| compound | symmetry | system | measured | functional | remark | result |
|---|---|---|---|---|---|---|
| ZrSnS2Se2 | Cm | - | - | r2SCAN+D3(BJ) | - | density 4.832 g/cm³; mean distance to the nearest neighbour 2.584 Å; lattice constant a 13.69 Å; lattice constant b 3.727 Å; lattice constant c 6.555 Å; β of the conventional cell 117.4 ° |
| Pd2ZrPb3 | Fmm2 | - | - | PBEsol | - | density 11.78 g/cm³; mean distance to the nearest neighbour 2.850 Å; lattice constant a 5.854 Å; lattice constant b 9.593 Å; lattice constant c 9.297 Å; mean distance from the Zr site to its 15 nearest neighbours 3.340 Å |
| LaAu3Al2 | P6/mmm, #191 | - | - | r²SCAN | - | density 10.84 g/cm³; mean distance to the nearest neighbour 2.765 Å; lattice constant a 5.828 Å; lattice constant c 4.083 Å; mean distance from the Au site to its 8 nearest neighbours 2.780 Å |
| TiNi6Al | Pmm2, #25 | - | - | PBEsol | - | density 7.950 g/cm³; mean distance to the nearest neighbour 2.470 Å; lattice constant a 4.040 Å; lattice constant b 5.054 Å; lattice constant c 4.368 Å; mean distance from the Ni site to its 12 nearest neighbours 2.506 Å |
| Cd2SnGeP3As | Cm, #8 | - | - | r²SCAN | - | density 4.922 g/cm³; mean distance to the nearest neighbour 2.440 Å |
| Zn7Sn | Fm-3m, #225 | - | - | r²SCAN | - | density 7.414 g/cm³; mean distance to the nearest neighbour 2.836 Å; lattice constant a 8.023 Å; mean distance from the Zn site to its 12 nearest neighbours 2.836 Å |
| Ba5Sr3Ca2Zn2 | I4mm, #107 | I4mm configuration, 29% heteroatomic pairs | - | r²SCAN | - | density 3.324 g/cm³; mean distance to the nearest neighbour 3.782 Å; lattice constant a 5.832 Å; lattice constant c 34.09 Å |
| HfCo2P2 | I4/mmm, #139 | - | - | PBEsol | - | density 9.712 g/cm³; mean distance to the nearest neighbour 2.305 Å; lattice constant a 3.652 Å; lattice constant c 9.188 Å; mean distance from the Hf site to its 16 nearest neighbours 2.872 Å |
| rutile VO2 | P42/mnm, #136 | - | density 4.65 g/cm³ (C4 (rutile type)), a = 4.517, c = 2.872 Å (diffraction) | r²SCAN | - | density 4.702 g/cm³; mean distance to the nearest neighbour 1.913 Å; lattice constant a 4.545 Å; lattice constant c 2.836 Å; shortest distance from V to another atom 1.913 Å |
| ZrGeO4 | R-3m, #166 | - | - | r²SCAN | - | density 6.285 g/cm³; mean distance to the nearest neighbour 2.094 Å; lattice constant a 3.476 Å; lattice constant c 17.26 Å; mean distance from the Ge site to its 8 nearest neighbours 2.094 Å |
| TiIr2Ga | Fm-3m, #225 | - | - | r²SCAN | - | density 14.42 g/cm³; mean distance to the nearest neighbour 2.658 Å; lattice constant a 6.137 Å; mean distance from the Ir site to its 8 nearest neighbours 2.658 Å |
| K4Ca4AsP3 | Pmm2, #25 | - | - | HSE06 | - | density 2.094 g/cm³; mean distance to the nearest neighbour 3.007 Å |
| CaAgAs2 | P4/nmm | - | - | PBEsol | - | density 6.036 g/cm³; mean distance to the nearest neighbour 2.798 Å; lattice constant a 4.024 Å; lattice constant c 10.12 Å; mean distance from the As site to its first shell of neighbours 3.095 Å |
| CuZnP2O7 | C2/m, #12 | - | - | r²SCAN | not the ground state | density 4.229 g/cm³; mean distance to the nearest neighbour 1.603 Å; lattice constant a 9.535 Å; lattice constant b 8.184 Å; lattice constant c 6.709 Å; β of the conventional cell 114.7 ° |
| Ag2Li2TiS4 | Cm, #8 | - | - | PBEsol | - | density 3.663 g/cm³; mean distance to the nearest neighbour 2.366 Å; lattice constant a 10.67 Å; lattice constant b 8.338 Å; lattice constant c 8.271 Å; β of the conventional cell 90.00 ° |
| PdCoSn | P4/nmm | - | - | PBEsol | - | density 10.03 g/cm³; mean distance to the nearest neighbour 2.612 Å; lattice constant a 3.844 Å; lattice constant c 6.363 Å; mean distance from the Co site to its 12 nearest neighbours 2.683 Å |
| CrMn2Pd | Fm-3m, #225 | - | - | r²SCAN | - | density 7.155 g/cm³; mean distance to the nearest neighbour 2.724 Å; lattice constant a 6.292 Å; mean distance from the Pd site to its 8 nearest neighbours 2.724 Å |
| Ag5Al2 | I4/mmm, #139 | - | - | r²SCAN | - | density 8.517 g/cm³; mean distance to the nearest neighbour 2.736 Å; shortest distance from Al to its first shell of neighbours 2.712 Å; longest distance from Al to its first shell of neighbours 2.720 Å |
| Fe4Pt3Ag2 | C2/m, #12 | - | - | PBEsol | - | density 13.56 g/cm³; mean distance to the nearest neighbour 2.603 Å; lattice constant a 8.511 Å; lattice constant b 3.862 Å; lattice constant c 7.993 Å; β of the conventional cell 107.3 ° |
| ordered Ge1.5Sn1.5C2 | R3m, #160 | - | - | r²SCAN | - | density 6.211 g/cm³; mean distance to the nearest neighbour 2.166 Å; lattice constant a 3.139 Å; lattice constant c 58.46 Å; mean distance from the Sn site to its first shell of neighbours 2.239 Å |
| Cd4SSeTe2 | Amm2, #38 | - | - | PBEsol | - | density 5.611 g/cm³; mean distance to the nearest neighbour 2.639 Å |
| NbCo3NiAg | Cm, #8 | Cm configuration, 42% heteroatomic pairs | - | PBEsol | - | density 9.918 g/cm³; mean distance to the nearest neighbour 2.469 Å; lattice constant a 8.132 Å; lattice constant b 4.672 Å; lattice constant c 8.155 Å; β of the conventional cell 109.4 ° |
| Pb3SeTe2 | P-3m1 | - | - | r²SCAN | - | density 8.015 g/cm³; mean distance to the nearest neighbour 3.196 Å; lattice constant a 4.538 Å; lattice constant c 22.21 Å; mean distance from the Pb site to its 6 nearest neighbours 3.209 Å |
| MnFePdNi | Pmmm, #47 | - | - | PBEsol | - | density 9.410 g/cm³; mean distance to the nearest neighbour 2.576 Å; lattice constant a 3.637 Å; lattice constant b 3.649 Å; lattice constant c 3.669 Å; mean distance from the Pd site to its 12 nearest neighbours 2.582 Å |
| ScPd | Cmmm, #65 | - | - | r²SCAN | - | density 7.002 g/cm³; mean distance to the nearest neighbour 2.855 Å; lattice constant a 4.691 Å; lattice constant b 4.698 Å; lattice constant c 3.258 Å; mean distance from the Sc site to its 12 nearest neighbours 3.001 Å |
| NaAgMnH6 | F-43m | - | - | PBEsol | - | density 4.050 g/cm³; mean distance to the nearest neighbour 1.807 Å; lattice constant a 6.801 Å; mean distance from the Ag site to its 12 nearest neighbours 2.405 Å |
| Y2Cu2S5 | P42/m, #84 | - | - | PBEsol | - | density 4.418 g/cm³; mean distance to the nearest neighbour 2.426 Å; lattice constant a 7.391 Å; lattice constant c 6.402 Å; mean distance from the Y site to its 8 nearest neighbours 2.837 Å |
| CdPO2F | P21/m, #11 | - | - | HSE06+D3 | - | density 4.517 g/cm³; mean distance to the nearest neighbour 1.855 Å; lattice constant a 5.835 Å; lattice constant b 3.768 Å; lattice constant c 6.753 Å; β of the conventional cell 105.7 ° |
| Ta2NbVC3 | Cm, #8 | - | - | r²SCAN | - | density 10.76 g/cm³; mean distance to the nearest neighbour 2.107 Å; lattice constant a 10.31 Å; lattice constant b 3.112 Å; lattice constant c 5.325 Å; β of the conventional cell 101.7 ° |
| FePd2PtNi4 | P2/m, #10 | - | - | r²SCAN | - | density 11.51 g/cm³; mean distance to the nearest neighbour 2.561 Å; lattice constant a 5.191 Å; lattice constant b 7.500 Å; lattice constant c 8.078 Å; β of the conventional cell 106.0 ° |
| Ni3AgIn2Bi | Cm | - | - | r²SCAN | - | density 9.613 g/cm³; mean distance to the nearest neighbour 2.564 Å; lattice constant a 12.22 Å; lattice constant b 4.192 Å; lattice constant c 5.183 Å; β of the conventional cell 109.9 ° |
| Cu2CdSnSeTe3 | P1, #1 | - | - | r²SCAN | - | density 5.911 g/cm³; mean distance to the nearest neighbour 2.559 Å; lattice constant a 7.463 Å; lattice constant b 7.487 Å; lattice constant c 8.708 Å |